[HSE06 hybrid DFT] LuAuO2 (R-3m): theoretical band gap = 3.54 eV
[r²SCAN+rVV10] RbBiZnTe3 (Cmcm): theoretical band gap = 0.62 eV
[an optimally tuned hybrid with spin-orbit coupling] CuHgTeI (Pna21): theoretical band gap = 1.63 eV
[HSE06 hybrid DFT] Ca4PdO6 (R-3c): theoretical band gap = 3.59 eV
[r²SCAN+rVV10] AlSnF5 (Immm): theoretical band gap = 3.97 eV
[r²SCAN+U] ZnMoO4 (P2/c): theoretical band gap = 2.60 eV; vs experiment: band gap 3.22 eV (wolframite)
[HSE06 hybrid DFT] PbTi2O6 (Pbcn): theoretical band gap = 3.29 eV
[GW (G₀W₀@r²SCAN)] zincblende MgS: theoretical band gap = 5.59 eV
[r2SCAN meta-GGA] CaAg2 (Imma): theoretical band gap = 0.00 eV
[r²SCAN+rVV10] Cd4Te2SeS (I-4): theoretical band gap = 1.10 eV
[HSE06 hybrid DFT] Ra2Ge (Fm-3m): theoretical band gap = 0.00 eV
[HSE06 hybrid DFT] BaTa2O6 (Cmcm): theoretical band gap = 4.63 eV; vs experiment: BaTa2O6 (orthorhombic): band gap 4.1 eV
[r²SCAN+rVV10] NaSb2Te4 (R-3m): theoretical band gap = 0.00 eV
[HSE06 hybrid DFT] Ag2ZnSiS4 (Pc): theoretical band gap = 2.93 eV; vs experiment: band gap 3.28 eV (monoclinic, direct)
[r2SCAN meta-GGA] SrMg2O3 (Immm): theoretical band gap = 4.09 eV
[r2SCAN meta-GGA] TmRu (Pm-3m) (remark: 4f levels left out): theoretical band gap = 0.00 eV
[GW (G₀W₀@r²SCAN)] MgZn2S3 (Cmc21), start: r²SCAN: theoretical band gap = 4.28 eV
[r²SCAN+rVV10] MgHgTe2 (P-4m2): theoretical band gap = 1.02 eV
[r2SCAN meta-GGA] GeV4Se8 (I-4m2): theoretical band gap = 0.00 eV
[DD-r²SCANH with spin-orbit coupling] BiGaTeO6 (P312): theoretical band gap = 3.73 eV; vs experiment: band gap 3.49 eV (298 K, UV-vis diffuse reflectance)
[GW (G₀W₀@r²SCAN)] ScAlO3 perovskite (Pnma): theoretical band gap = 7.70 eV
[HSE06 hybrid DFT] LaGaTe2 (P21/m): theoretical band gap = 1.55 eV
[an optimally tuned hybrid with spin-orbit coupling] BaSbF5 (Pbcm): theoretical band gap = 8.34 eV
[TASK] Cd2ZnSe3 (Imm2): theoretical band gap = 2.12 eV; vs experiment: Cd2ZnSe3 (alloy, P63mc): band gap 1.99 eV (295 K, photoluminescence)